First-principles data

Compound	Space group	Theory	Volume [Å³ per atom]	experiment
Bi4Li2K3	I4/mmm, no. 139	r2SCAN+rVV10	29.1	-
OsLuC	P4/mmm, no. 123	r2SCAN+rVV10	15.0	-
Y3Ge5	P-62c	r2SCAN	21.5	-
HgOsSrH6	F-43m, no. 216	r2SCAN+rVV10	10.6	-
Cs2SeCl6 (cesium hexachloroselenate(IV))	Fm-3m, no. 225	r2SCAN+rVV10	29.6	volume = 30.00 Å³/atom (diffraction)
Mo3ScC4	Pm-3m, no. 221	r2SCAN	10.6	-
CdHgMg	Amm2, no. 38	r2SCAN	21.1	-
CuRbSe	P4/nmm, no. 129	r2SCAN	24.8	-
Ba4LiO3	R-3m, no. 166	r2SCAN	26.9	-
Nd2Ti2O7 (neodymium dititanate)	I4/mmm, no. 139	r2SCAN	14.2	Nd2Ti2O7 (P21): volume = 12.25 Å³/atom (diffraction)
SrPtAs2	Cmcm	r2SCAN+rVV10	23.1	-
NbNaN2	I-42d, no. 122	r2SCAN+rVV10	15.4	-